Simulation summary

When TaGe2 (P6222) (+1% uniaxial strain along [0001]) is calculated with PBEsol, the DOS within ~0.2 eV of E$_{F}$ is 0.380 states/eV per atom, the ΔE vs. the undeformed cell is 1.962 meV per atom and the uniaxial stress (tension positive) is 3.933 GPa.

We ran PBE+D3(BJ) on WMoS2Se2 (P-6m2) and found that its lattice parameter a is 3.210 Å, its c is 12.45 Å, its density is 7.505 g/cm^3 and its avg. NN distance r$_{NN}$ is 2.467 Å.

We ran PBE on Pb2HgTe3 (Imm2) (on the lattice of Cd2HgTe3) and found that its avg. NN distance r$_{NN}$ is 2.877 Å and its ⟨d⟩ from the Pb site to its 4 NNs is 3.035 Å.

When a sheet of indium selenide InSe (uniaxial strain of -0.8% in the sheet plane, transverse to the shortest primitive vector) is calculated with HSE06@PBE, the computed band-gap energy is 2.06 eV.

When the tungsten molybdenum selenide WMoSe$_{4}$ (No. 187) (biaxially strained by +3% in the (0001) plane) is calculated with rev-vdW-DF2, the computed direct band gap is 1.062 eV. As measured, unstrained WMoSe4 (alloy, P63/mmc) has a smallest direct gap of 1.6 eV (80 K, reflectance).

When the gold indium oxide AuInO$_{2}$ (No. 156) is calculated with r2SCAN+rVV10, the DOS within ~0.2 eV of E$_{F}$ is 0.452 states/eV per atom and the avg. Fermi velocity v$_{F}$ is 1.134 10⁵ m/s.

We ran PET-OMat-S (machine-learned potential) on the Ni-Cu-Al compound NiCuAl$_{3}$ (No. 156) (at 5 GPa) and found that its average volume per atom is 13.7 Å3/atom.

We ran HSE03 on the yttrium aluminum gallium nitride Y$_{4}$AlGaN$_{6}$ (No. 8) and found that its computed direct band gap is 2.866 eV.

When the tantalum niobium vanadium oxide TaNb$_{2}$VO$_{10}$ (No. 6) (-1% axial strain in the [010] direction) is calculated with r2SCAN, the harmonic average of the effective mass of holes over crystal directions is 2.804 m₀, the ΔE vs. the undeformed cell is 1.043 meV per atom and the uniaxial stress (tension positive) is -2.308 GPa.

When InAlPSb (No. 156) is calculated with optB86b-vdW, the average volume per atom is 27.4 Å3/atom.

We ran PBE on the Dy-Ni-Sn compound Dy$_{6}$Ni$_{2}$Sn (No. 71) (remark: 4f levels left out) and found that its computed lowest unoccupied minus highest occupied band energy on the Brillouin-zone sampling grid (can exceed the band gap, 0 if smaller than 0.1 eV) is 0.00 eV.

We ran Stillinger-Weber (force field) on hexagonal ZnTe (No. 186) and found that its single-crystal elastic constant C44 is 18.49 GPa, its isotropic Poisson ratio (VRH) is 0.327, its isotropic aggregate V$_{P}$ is 3.719 km/s, its transverse acoustic velocity v$_{T}$ in polycrystalline form is 1.887 km/s and its Debye characteristic temperature from elastic data is 206.5 K. When ZnTe (F-43m) is measured, the Poisson's ratio is 0.31 and the longitudinal speed of sound is 3.8 km/s (298 K). When ZnTe (cubic, F-43m) is measured, the Debye temperature is 225 K (single crystal).

When the strontium aluminum titanium oxide SrAl$_{2}$TiO$_{6}$ (No. 155) is calculated with SevenNet-l3i5 (machine-learned potential) (remark: without LO-TO splitting), the ω$_{max}$(Γ) is 805 cm-1.

We ran PBE on the rubidium tantalum niobium oxide Rb$_{3}$TaNb$_{2}$O$_{9}$ (No. 8) (fixed K$_{3}$TaNb$_{2}$O$_{9}$ cell) and found that its computed direct band gap is 2.310 eV.

When the cesium rubidium oxide CsRbO (No. 216) (biaxially strained by -1% in the (001) plane) is calculated with GW (G0W0 from PBEsol), the computed direct band gap is 3.373 eV.

We ran PET-OMAD-S (machine-learned potential) on simple cubic Sb (at 1 GPa) and found that its incompressibility is 65 GPa. Experimentally, Sb (trigonal, R-3m) at ambient pressure has a bulk modulus of 42 GPa.

When a sheet of HfPt$_{2}$SSe$_{5}$ (uniaxial Δa/a$_{0}$ = -2%, with a the shortest lattice vector) is calculated with HSE06@PBE, the computed direct band gap is 1.638 eV.

We ran PET-OMat-S (machine-learned potential) on PbSi$_{2}$C$_{3}$ (No. 156) (remark: without LO-TO splitting) and found that its ω$_{max}$(Γ) is 849 cm-1.

When the Ta-W-Al compound TaWAl$_{10}$ (No. 149) is calculated with PBEsol, the ΔE$_{f}$ is -0.17 eV/atom.

We ran PBE+U on the cesium manganese zirconium fluoride Cs$_{2}$Mn$_{3}$ZrF$_{12}$ (No. 166) and found that its magnetization M is 0.28 μB per atom.

We ran PBE on MgZnO2 (P3m1) (+1% uniaxial strain along [0001]) and found that its electron effective mass is 0.26 m₀.

When a sheet of thallium bromide TlBr (biaxial in-plane strain ε = +1.6%) is calculated with r2SCAN, the computed direct band gap is 3.469 eV.

We ran PBEsol on the tantalum titanium carbide TaTi$_{4}$C$_{5}$ (No. 139) and found that its DOS within ~0.2 eV of E$_{F}$ is 0.228 states/eV per atom.

We ran vdW-DF-C09 on the magnesium cadmium sulfide MgCd$_{3}$S$_{4}$ (No. 6) (fixed MgZn$_{3}$S$_{4}$ cell) and found that its electron effective mass is 0.19 m₀.